| Compound | Symmetry | Case | Functional | Remark | top zone-centre optical mode [cm-1] | experiment |
|---|---|---|---|---|---|---|
| Zn3S2Te | I-4m2 | - | PBE | without LO-TO splitting | 290 | - |
| HfZrSr2O6 | No. 8 | - | SevenNet-l3i5 (machine-learned potential) | doubtful; without LO-TO splitting | 747 | - |
| Si (elemental silicon) | No. 12 | +1.6% (001) biaxial strain, out-of-plane dimension fixed | modified Tersoff (force field) | without LO-TO splitting | 595 | unstrained Si (Fd-3m): highest zone-centre phonon 520 cm⁻¹ (Raman scattering) |
| half-Heusler TiCoSb | F-43m | -2% biaxial strain in the (111) plane | PBEsol | without LO-TO splitting | 280 | unstrained TiCoSb (half-Heusler, F-43m): highest zone-centre phonon 264 cm⁻¹ (300 K, Raman spectroscopy) |
| Nb2W | No. 164 | +1% equibiaxial strain in (0001) | PET-OMAD-S (machine-learned potential) | without LO-TO splitting | 187 | - |
| NiCdO2 | No. 227 | - | MACE-MPA-0 (machine-learned potential) | without LO-TO splitting | 497 | - |
| CoRh2Ni3Al6 | Pmm2 | - | SevenNet-0 (machine-learned potential) | without LO-TO splitting | 359 | - |
| SnZrCa2O6 | No. 87 | - | SevenNet-0 (machine-learned potential) | without LO-TO splitting | 774 | - |
| CuAgAu2 | No. 225 | - | PET-OMat-S (machine-learned potential) | without LO-TO splitting | 156 | - |
| AgKCsSbCl6 | No. 129 | - | PET-MAD-S 1.6 (machine-learned potential) | without LO-TO splitting | 281 | - |
| ordered ZnSe0.5Te0.5 | No. 156 | - | PBEsol | without LO-TO splitting | 212 | - |
| ZnCdSeTe | No. 156 | -0.8% uniaxial strain parallel to [11-20] | SevenNet-0 (machine-learned potential) | without LO-TO splitting | 179 | - |